Computed values

[PBE0] Zr6Ag7F31 (R-3): computed VBM–CBM gap = 5.67 eV
[DFT-HSE06] TlIn2GaSe4 (I222): computed VBM–CBM gap = 0.58 eV
[GW (G₀W₀@r2SCAN)] ZnCa2N2 (I4/mmm), start: r²SCAN: computed VBM–CBM gap = 1.90 eV [measured: band gap = 1.6 eV (crystalline ZnCa2N2, powder)]
[DD-r2SCANH with spin-orbit coupling] MgZrB2O6 (R-3): computed VBM–CBM gap = 7.70 eV